First-principles data

r²SCAN run on Pd2FeGe3 [#62] finished: shear modulus = 62 GPa, Young's modulus = 159 GPa
r²SCAN run on Nd2Fe3CoSi4 [P4/nmm] finished: shear modulus = 72 GPa, Young's modulus = 180 GPa
r²SCAN run on NbZr5C5 [#12] finished: shear modulus = 146 GPa, Young's modulus = 357 GPa
r²SCAN run on GaPO4 [P21] finished: shear modulus = 27 GPa, Young's modulus = 55 GPa
r²SCAN run on TaCo6Ni [P4/mmm] finished: shear modulus = 108 GPa, Young's modulus = 280 GPa
PBEsol run on Pd4Ni2Te [#123] finished: shear modulus = 49 GPa, Young's modulus = 133 GPa
r2SCAN+U run on WSc3O6 [#148] finished: shear modulus = 74 GPa, Young's modulus = 197 GPa
r2SCAN+rVV10 run on orthorhombic perovskite ZrBaS3 finished: shear modulus = 36 GPa, Young's modulus = 95 GPa [experimental value: Young's modulus 84.2 GPa (single crystal, nanoindentation)]
r²SCAN run on OsRe4WC3 [#186] finished: shear modulus = 280 GPa, Young's modulus = 687 GPa
r²SCAN run on Sn2TlV9 [#165] finished: shear modulus = 67 GPa, Young's modulus = 169 GPa
r²SCAN run on CaAlSi4N7 [P63mc] finished: shear modulus = 143 GPa, Young's modulus = 350 GPa
r²SCAN run on Pt4Ni3 [#146] finished: shear modulus = 67 GPa, Young's modulus = 182 GPa
r²SCAN run on MnRuGa [I-4m2] finished: shear modulus = 28 GPa, Young's modulus = 79 GPa
r²SCAN run on Ba2Fe3IrAs4 [Ibam] finished: shear modulus = 38 GPa, Young's modulus = 97 GPa
r²SCAN run on NbV3S8 [Cm] finished: shear modulus = 23 GPa, Young's modulus = 54 GPa
r²SCAN run on WGd6O12 [#148] finished: shear modulus = 68 GPa, Young's modulus = 178 GPa
r²SCAN run on Na2RhSnO6 [P21/c] finished: shear modulus = 78 GPa, Young's modulus = 196 GPa
r²SCAN run on VTiAs2 [#164] finished: shear modulus = 66 GPa, Young's modulus = 165 GPa
r2SCAN+U run on CuNi9O10 [P-1] finished: shear modulus = 95 GPa, Young's modulus = 247 GPa
r²SCAN run on AuNaF2 [#166] finished: shear modulus = 11 GPa, Young's modulus = 32 GPa
r²SCAN run on FeMnCuO4 [#91] finished: shear modulus = 59 GPa, Young's modulus = 156 GPa
r²SCAN run on AlSi4C4N [#156] finished: shear modulus = 181 GPa, Young's modulus = 428 GPa
r²SCAN run on NdFeO3 [Pnma] finished: shear modulus = 82 GPa, Young's modulus = 215 GPa
r²SCAN run on Ru2MgO6 [#136] finished: shear modulus = 86 GPa, Young's modulus = 226 GPa